AgMg3Fe2O4(BO3)2 (Pbam); r2SCAN+U; largest atom-resolved magnetic moment 4.01 μB; μ_0M_s 0.00 T; magnetic energy difference ΔE = E_other − EFM (lowest-energy other order) -6 meV per magnetic atom
Ta2MoC2 (P4/nmm, tetragonal); PET-MAD, harmonic, on a structure that the potential relaxed and DFT didn't; frequency of the softest zone-centre optic mode with a machine-learning interatomic potential (negative when imaginary) 68 1/cm; maximum phonon frequency at Γ from a machine-learned interatomic potential (no NAC) 688 1/cm; lowest phonon frequency at cell-doubling wavevectors from a machine-learning potential (negative if imaginary) 35 1/cm; most negative phonon frequency (MLIP, 0 if no imaginary modes) 0 1/cm; upper limit of the phonon spectrum predicted by an ML potential 693 1/cm; average vibrational frequency calculated with a machine-learned force field 315 1/cm
Li16Ba3Te11 (R-3m, rhombohedral); r2SCAN+rVV10; magnetization M 0.00 Bohr magnetons per atom
Y4TiF16 (P-1); r2SCAN+rVV10; mass density 4.16 g/cc; cohesive energy (E_coh) 6.03 eV/atom
Mn8Si (Cmcm, orthorhombic); r2SCAN; volume 13.1 Å3/atom
SnGeP4 (100) (Pbam, orthorhombic); r2SCAN; specific surface energy 0.05 J/m²
OsSbO5 (P21/c, monoclinic); r2SCAN+rVV10; largest atom-resolved magnetic moment 0.81 μB; μ_0M_s 0.00 T; Fermi-level spin polarization magnitude 0.00 %; magnetic energy difference ΔE = E_other − EFM (lowest-energy other order) -112.7 meV per magnetic atom
Mn4Al2B4O12Te (I-42m, tetragonal); r2SCAN+U; bulk elastic modulus 144 GPa
Ti2Mn2FeSn (P-3m1, trigonal); r2SCAN; magnetization M 0.95 Bohr magnetons per atom
V2CN (P63/mmc); r2SCAN; mass density 6.09 g/cc; formation energy with respect to competing phases 123 meV/atom; cohesive energy (E_coh) 6.29 eV/atom; total DOS at the Fermi energy 0.54 per eV per atom
BaV4O6 (211) (P4/mmm, tetragonal); r2SCAN; specific surface energy 1.48 J/m²
YCo(BO3)2 (C2, monoclinic); r2SCAN+U; magnetization M 0.00 Bohr magnetons per atom
Zn3SnO5 (Pmma, orthorhombic); r2SCAN+rVV10; computed direct gap Eg^dir 1.48 eV
ThCr2GeC (Cmcm, orthorhombic), double counting: fixed, bands: r2scan, kelvin: 600; r2SCAN+DMFT at 600 K with a fixed double counting; spectral weight on magnetic ions normalised to the total at the poorer edge of the DMFT energy gap, assigned 0 if there is no gap or a broad band sets it 0.00 %
La2SiO5 (lanthanum monosilicate) (C2/c, monoclinic); r2SCAN; volume 15.4 Å3/atom
alpha-PbO2-type GeO2 (Pbcn); AFQMC on the volume (with the RPA's size correction and r2SCAN's curve); volume from auxiliary-field quantum Monte Carlo 9.14 Å3/atom; AFQMC bulk modulus 251 GPa; vs expt.: bulk modulus = 256 GPa (powder, diamond-anvil X-ray diffraction); GeO2 (P42/mnm): volume = 9.22 Å³/atom (diffraction)